DFT results

We ran HSE06 on TaLi3Se4 in P-43m, #215 (constrained to the Li3TaS4 lattice) and found that its calculated smallest direct gap is 3.806 eV.
We ran MS-PBEl on TiBa2OS3 in Immm, #71 and found that its calculated smallest direct gap is 1.188 eV.
When Tl2LaAcSe2S2 in P2/m, #10 is calculated with PBEsol, the calculated smallest direct gap is 1.873 eV.
We ran GLLB-SC on Al2GaP3 in P3m1, #156 (at 2 gigapascals) and found that its calculated smallest direct gap is 3.353 eV.
Experimentally, Ga0.25Al0.75N (alloy, wurtzite, P63mc) has a band gap of 5.25 eV (film, 300 K, deep-UV photoluminescence). We ran LDA on ordered Ga0.25Al0.75N in R3m, #160 (at 12 gigapascals) and found that its calculated smallest direct gap is 3.535 eV.
We ran r2SCAN0 on BiCdRbF6 in P312, #149 (constrained to the RbHgBiF6 lattice) and found that its calculated smallest direct gap is 7.088 eV.
We ran DD-r2SCANH on PbNa2S2 in P-3m1, #164 and found that its calculated smallest direct gap is 2.944 eV.
When ordered CdS0.2Te0.8 in I-4, #82 (+2.25% shear, axes [001] and [110]) is calculated with DD-PBE0, the calculated smallest direct gap is 1.214 eV.
When Rb3Al2GaBi3H3 in R3 (+3% uniaxial strain along [1-100]) is calculated with evGW@r2SCAN, the calculated smallest direct gap is 0.853 eV.
When AuY2LiO2Te2 in P-4m2, #115 is calculated with GW (G0W0 from HSE06), the calculated smallest direct gap is 2.358 eV.
We ran DD-r2SCANH on fergusonite lutetium orthoniobate in C2/c, #15 (+0.8% [100] uniaxial strain) and found that its calculated smallest direct gap is 6.135 eV.
When Cu4ZrTe4 in I-42m (on the lattice of Cu4TiTe4) is calculated with r2SCAN, the calculated smallest direct gap is 1.543 eV.
We ran HSE06 on AgLiS in Cmme, #67 and found that its calculated smallest direct gap is 3.378 eV.
We ran GW (G0W0 from HSE06) on ordered Sn0.5Ge0.5O2 in Cmmm, #65 (+3% biaxial strain parallel to (001)) and found that its calculated smallest direct gap is 3.294 eV.
We ran HSE06 on CuAu2PS4 in I-4, #82 and found that its calculated smallest direct gap is 1.572 eV and its hole mass (harmonic mean over directions) is 0.707 m_e.
Experiment gives CaF2 (Fm-3m) a smallest direct gap of 12.1 eV (far-UV reflectance). When calcium difluoride (CaF2) in Pnma, #62 is calculated with LDA, the calculated smallest direct gap is 7.976 eV.
Measurements on GaAl2N3 (alloy, P63mc) find a band gap of 4.87 eV (film, optical transmittance and reflectance). We ran HSE06 on GaAl2N3 in Imm2 (-1% biaxial strain in the (001) plane) and found that its calculated smallest direct gap is 4.650 eV.
When GaAuSe2 in I-42d, #122 is calculated with HISS, the calculated smallest direct gap is 0.594 eV.
We ran HSE06 on stannite-type SnHgCu2Te4 and found that its calculated smallest direct gap is 0.366 eV.
When ordered Mg0.4Hg0.4Zn0.2S in R3m, #160 is calculated with HSE06, the calculated smallest direct gap is 1.803 eV.
When ordered Cs2S0.5Te0.5 in R-3m, #166 is calculated with PBEsol0, the calculated smallest direct gap is 3.546 eV.
Experimentally, unstrained WSe2 (2H, P63/mmc) has a smallest direct gap of 1.73 eV. We ran LDA (VWN) on 2H-tungsten(IV) selenide (+1% [11-20] uniaxial strain) and found that its calculated smallest direct gap is 1.433 eV.
We ran HSE06+D3 on SiSSe in Ima2, #46 (at 2 gigapascals) and found that its calculated smallest direct gap is 3.508 eV.
When TaLaBa2O6 in C2/m, #12 ((001) plane strained biaxially by -3%, remaining dimensions unchanged) is calculated with MN12-SX, the calculated smallest direct gap is 5.431 eV.
We ran HSE06 on La2NaC3O9F in P-6m2, #187 and found that its calculated smallest direct gap is 6.016 eV.
When Ag6SrF8 in R-3, #148 (uniaxial ε_[1-100] = +3%, ε⊥ = 0) is calculated with HSE06, the calculated smallest direct gap is 2.489 eV.
When Sn2Pb3S4Se in R3m, #160 ((0001) plane strained biaxially by +1.6%, remaining dimensions unchanged) is calculated with HSE06, the calculated smallest direct gap is 0.537 eV.
In experiments on InSe (P-6m2) at ambient pressure, the band gap is 1.31 eV (4 K, near-band-edge photoluminescence peak). We ran MS0 on epsilon-InSe in P-6m2 (at 6 GPa) and found that its calculated smallest direct gap is 1.008 eV.
We ran PBEsol on Cd2AgCuBa2S5 in Cm, #8 (+1.5% biaxial strain parallel to (001)) and found that its calculated smallest direct gap is 0.955 eV.
When PbGe2Te3 in Cm, #8 (-1% biaxial strain parallel to (001)) is calculated with mBJ, the calculated smallest direct gap is 1.115 eV.
We ran LDA on TiTlAuAg2O4 in P-42m, #111 and found that its calculated smallest direct gap is 0.864 eV.
When Zn5HgCdSe7 in R3m, #160 is calculated with CAM-B3LYP, the calculated smallest direct gap is 3.659 eV.